## tetragonal Ba-Au-Zn compound Ba5AuZn4 (#123), under uniaxial strain of +1.5% in the [100] direction
PET-MAD-S 1.6 (machine-learned potential) results
average volume per atom: 33.4 A^3/atom

## orthorhombic C2HCl5 (#62), 0.5 GPa
HSE06+D3 results
average volume per atom: 21.3 A^3/atom

## MgTi2O4 (Cmcm)
PBEsol results
average volume per atom: 9.6 A^3/atom

## AuAgCl6 (P312)
HSE06 results
average volume per atom: 24.9 A^3/atom

## monoclinic Ti3Si5Ge (#5)
PET-MAD-S 1.6 (machine-learned potential) results
average volume per atom: 14.2 A^3/atom

## AgNi (P4/mmm)
SevenNet-l3i5 (machine-learned potential) results
average volume per atom: 14.5 A^3/atom

## rhombohedral Sr-Ir-Ni compound Sr2IrNi (#160)
PBEsol results
average volume per atom: 29.6 A^3/atom

## KNdO2 (R-3m)
MACE-MPA-0 (machine-learned potential) results
average volume per atom: 18.4 A^3/atom

## TaTcIrAl (F-43m)
LAK results
average volume per atom: 15.3 A^3/atom

## permingeatite (Cu3SbSe4), (110) in-plane biaxial strain of -2.25%
PBEsol results
average volume per atom: 21.7 A^3/atom
expt.: unstrained Cu3SbSe4 (I-42m): volume = 22.59 Å³/atom (diffraction)

## trigonal Au-Pt compound Au2Pt7 (#162)
LDA results
average volume per atom: 15.2 A^3/atom

## tetragonal strontium tungsten tin oxide (Sr4WSnO8) (#123), under uniaxial strain of +3% in the [100] direction
r2SCAN results
average volume per atom: 14.8 A^3/atom

## triclinic C6H6Al2F2O4 (#2)
r²SCAN+D4 results
average volume per atom: 10.3 A^3/atom

## triclinic Ca2Sb3AsP2 (#1)
r2SCAN results
average volume per atom: 26.8 A^3/atom

## monoclinic tantalum diarsenide (TaAs2) (#12)
CHGNet 0.3.0 (machine-learned potential) results
average volume per atom: 18.5 A^3/atom

## monoclinic HfSn2S4Se2 (#12)
PET-MAD-S 1.6+D3(BJ) (machine-learned potential) results
average volume per atom: 23.9 A^3/atom

## rhombohedral Ge3Si6C (#160), (0001) in-plane biaxial strain of -1%
PET-OMAD-S (machine-learned potential) results
average volume per atom: 18.4 A^3/atom

## tetragonal copper mercury germanide (Cu9Hg2Ge) (#123)
r²SCAN+SOC results
average volume per atom: 13.2 A^3/atom

## tetragonal Rh-Au compound Rh8Au (#139), (001) in-plane biaxial strain of -2%
MACE-MPA-0 (machine-learned potential) results
average volume per atom: 14.2 A^3/atom

## rhombohedral HgZn5S4Te2 (#146)
vdW-DF-cx results
average volume per atom: 23.1 A^3/atom

## orthorhombic Re-Ru compound Re3Ru (#44), under uniaxial strain of -1.2% in the [001] direction
PET-OMat-S (machine-learned potential) results
average volume per atom: 14.6 A^3/atom

## orthorhombic vanadium platinum carbide (V5PtC2) (#71)
BEEF-vdW results
average volume per atom: 11.6 A^3/atom

## monoclinic InGaPAs (#8), under uniaxial strain of +2% in the [001] direction
LDA results
average volume per atom: 23.8 A^3/atom

## BaPrAlO4 (I4mm)
SevenNet-l3i5 (machine-learned potential) results
remark: doubtful: it relaxed to a cell whose proportions differ from the given one's by over 8%
average volume per atom: 14.1 A^3/atom

## cubic Na-Sr-Hg-Bi compound NaSrHgBi (#216), (001) in-plane biaxial strain of -1.5%
PET-MAD-S 1.6 (machine-learned potential) results
average volume per atom: 30.6 A^3/atom

## orthorhombic NbV5C2As2 (#38)
PBEsol results
average volume per atom: 12.2 A^3/atom

## orthorhombic perovskite strontium molybdate(IV) (#74), (001) in-plane biaxial strain of -0.8%
PET-OMAD-S (machine-learned potential) results
average volume per atom: 12.3 A^3/atom

## orthorhombic copper manganese oxide (Cu3MnO4) (#65)
r2SCAN results
average volume per atom: 10.0 A^3/atom

## orthorhombic PbSiOSe2 (#19)
SevenNet-0 (machine-learned potential) results
average volume per atom: 25.9 A^3/atom

## monoclinic C18H8N4O2 (#12)
r²SCAN+D3(BJ) results
average volume per atom: 9.6 A^3/atom
expt.: volume = 10.04 Å³/atom (296 K, diffraction)

## monoclinic barium zirconate (BaZrO3) (#11)
HSE06 results
average volume per atom: 22.2 A^3/atom
expt.: BaZrO3 (Pm-3m): volume = 14.73 Å³/atom (diffraction)

## CaMg (Pm-3m)
SevenNet-0 (machine-learned potential) results
average volume per atom: 31.2 A^3/atom